{"compound": "ErSBr", "space_group": "Pmmn", "method": "TASK", "magnetization M [μ_B/atom]": 1.00}
{"compound": "Heusler SnCo₂Hf", "method": "DFT (PBEsol)", "electronic density of states near the Fermi level (within about 0.4 eV) [states/eV per atom]": 0.545, "spin polarization ratio near the Fermi energy [%]": -15.55, "max. atomic spin moment m_s [μB]": 1.018, "magnetocrystalline anisotropy energy (MAE, easy axis positive) [meV per atom]": 0.000, "MAE per unit volume (positive for easy-axis anisotropy) [MJ/m³]": 0.000, "μ_orb of the most magnetic element [μB]": 0.062}
{"compound": "AuPt₂Ni₂Sc", "space_group": "Imm2", "system": "under biaxial strain of +2.4% in the (001) plane, other dimensions fixed", "method": "OFR2", "electronic density of states near the Fermi level (within about 0.2 eV) [states/eV per atom]": 0.854}
{"compound": "carbon dioxide (CO₂)", "space_group": "P4₂/mnm", "system": "under 2 GPa pressure", "method": "r2SCAN+D3(BJ)", "calculated E_g (direct) [eV]": 7.989}
{"compound": "tetragonal barium titanium oxide", "space_group": "P4mm", "system": "[100], [001] shear strain component = +3.6%", "method": "r2SCAN meta-GGA", "average nearest-neighbor distance ⟨d_NN⟩ [Å]": 2.072, "distance from oxygen to the closest atom in its first coordination shell [Å]": 1.846, "longest O–neighbour distance in the first coordination sphere [Å]": 2.101}
{"compound": "ZrHfN₂O", "space_group": "I4mm", "method": "SevenNet-0+D3(BJ) (machine-learned potential)", "bulk modulus [GPa]": 133}
{"compound": "GeSn3TeSe3", "space_group": "Imma", "system": "Imma order with 42% unlike pairs", "method": "r2SCAN meta-GGA", "remark": "doubtful: the cells may differ in a second way, such as a distortion that only some of them made, so their differences needn't come from the stated change", "relative energy vs. Amm2 ordering [meV per atom]": 24.91}
{"compound": "InTlSe", "space_group": "C2/m", "method": "PET-OMAD-S (machine-learned potential)", "ΔH_f [eV/atom]": -0.31}
{"compound": "MoFe₃", "space_group": "Pm3̄n", "method": "DFT (PBEsol)", "calculated band-gap energy [eV]": 0.00}
{"compound": "Ni₅Co", "space_group": "Cmmm", "method": "EAM (force field)", "remark": "without LO-TO splitting", "highest phonon wavenumber at q = 0 (without LO–TO splitting) [1/cm]": 319}
{"compound": "TiCs₂F₂Br₂Cl₂", "space_group": "Fmmm", "method": "BLYP", "remark": "doubtful: it includes the strain energy of another functional's geometry", "ΔH_f [eV/atom]": -2.47}
{"compound": "CoZnS₂", "space_group": "P4̄m2", "system": "constrained to the ZnCoSe₂ lattice", "method": "rVV10", "average nearest-neighbor distance ⟨d_NN⟩ [Å]": 2.388, "average of the 4 shortest interatomic distances from the S site [Å]": 2.388}
{"compound": "Fe2RuAl3", "space_group": "P4/mmm", "method": "r2SCAN meta-GGA", "electronic density of states near the Fermi level (within about 0.2 eV) [states/eV per atom]": 0.666, "spin polarization ratio near the Fermi energy [%]": -56.93, "max. atomic spin moment m_s [μB]": 2.101}
{"compound": "L21 AlCo₂Mn", "system": "biaxial ε_∥ = -0.75%, (001) plane", "observed": "unstrained AlCo2Mn (Fm-3m): saturation moment per atom 1.002 μB (polycrystal, 4.2 K, magnetisation at 70 kOe)", "method": "DFT-LDA", "magnetization M [μ_B/atom]": 1.00}
{"compound": "Pb₂AgAu₂Cu₃", "space_group": "Amm2", "method": "r2SCAN meta-GGA", "mean atomic volume [A^3/atom]": 19.0}
{"compound": "AgSe₂O₅", "space_group": "C2/c", "system": "biaxial ε_∥ = -3%, (001) plane", "method": "SevenNet-l3i5+D3(BJ) (machine-learned potential)", "strain energy per atom [meV per atom]": 4.024, "mean in-plane stress (negative in compression) [GPa]": -1.446}
{"compound": "hcp argon", "observed": "Ar (solid, Fm-3m): electron mass 0.45 m_e (from Wannier series of CH3I impurity, impurity exciton spectra)", "method": "r2SCAN+D3(BJ)", "electron band mass [m0]": 0.57}
{"compound": "Ti3NbCu2", "space_group": "P4/mmm", "method": "BLYP", "electronic density of states near the Fermi level (within about 0.2 eV) [states/eV per atom]": 1.581}
{"compound": "dilithium metasilicate (Li₂SiO₃)", "space_group": "Cmc2₁", "system": "uniaxial strain ∥ [010]: +1.2%", "method": "DFT (PBEsol)", "strain energy per atom [meV per atom]": 0.372, "uniaxial tensile stress (negative in compression) [GPa]": 1.318}
{"compound": "PtLa₂As₂", "space_group": "P6₃/mmc", "system": "biaxial ε_∥ = -3%, (0001) plane", "method": "N12", "electronic density of states near the Fermi level (within about 0.2 eV) [states/eV per atom]": 0.352, "strain energy per atom [meV per atom]": 25.14, "mean in-plane stress (negative in compression) [GPa]": -4.937}
{"compound": "Zn₂CdMgO₄", "space_group": "R3m", "method": "MACE-MPA-0 (machine-learned potential)", "lowest q = 0 optical phonon frequency ν_opt (minus sign if imaginary) [1/cm]": 46.30}
{"compound": "Hg₂Ge₂SeO", "space_group": "P2₁/m", "method": "DFT (PBEsol)", "mean atomic volume [A^3/atom]": 23.2}
{"compound": "Zn₃Pt₄Ag", "space_group": "I4/mmm", "method": "MACE-MPA-0 (machine-learned potential)", "mean atomic volume [A^3/atom]": 15.1}
{"compound": "TaPdF₆", "space_group": "Fm3̄m", "system": "under 2 GPa pressure", "method": "PET-MAD-S 1.6 (machine-learned potential)", "mean atomic volume [A^3/atom]": 18.9}
{"compound": "Co₄Ir₃", "space_group": "R3m", "method": "r2SCAN meta-GGA", "remark": "doubtful: it includes the strain energy of another functional's geometry", "ΔH_f [eV/atom]": 0.07}
{"compound": "AlTlCs₂Cl₆", "space_group": "Fm3̄m", "method": "r2SCAN meta-GGA", "Voigt–Reuss–Hill shear modulus [GPa]": 9.41, "Hill-averaged Young's modulus [GPa]": 24.86, "stiffness matrix element C11 [GPa]": 48.42, "stiffness matrix element C12 [GPa]": 10.64, "stiffness matrix element C44 [GPa]": 5.66}
{"compound": "CoV₃Hf₂", "space_group": "R3̄m", "system": "under 10 GPa pressure", "method": "r2SCAN meta-GGA", "electronic density of states near the Fermi level (within about 0.2 eV) [states/eV per atom]": 0.655}
{"compound": "CdTeMoO₆", "space_group": "P4̄2₁m", "system": "uniaxial strain ∥ [110]: +3%", "observed": "unstrained CdTeMoO6 (tetragonal, P-421m): band gap 3.59 eV", "method": "PBE0", "calculated E_g (direct) [eV]": 5.141}
{"compound": "Mo₂W₃Ta₃", "space_group": "Immm", "system": "uniaxial strain ∥ [001]: -2.4%", "method": "WC", "calculated band-gap energy [eV]": 0.00}
{"compound": "Zn₂Sr₂SiGe", "space_group": "P6̄m2", "method": "DFT (PBEsol)", "ρ_calc [g/cm^3]": 4.789, "average nearest-neighbor distance ⟨d_NN⟩ [Å]": 2.750, "length of lattice vector a [Å]": 4.276, "unit cell dimension c [Å]": 8.907, "average of the 12 shortest interatomic distances from the Sr site [Å]": 3.325}
{"compound": "Sc3AuIn2", "space_group": "P4/mmm", "method": "DFT (PBEsol)", "lowest q = 0 optical phonon frequency ν_opt (minus sign if imaginary) [1/cm]": 62.35}
{"compound": "YbCo2O4", "space_group": "P2/m", "method": "r2SCAN meta-GGA", "remark": "doubtful: the cells may differ in a second way, such as a distortion that only some of them made, so their differences needn't come from the stated change", "length of lattice vector a [Å]": 5.952, "b [Å]": 3.325}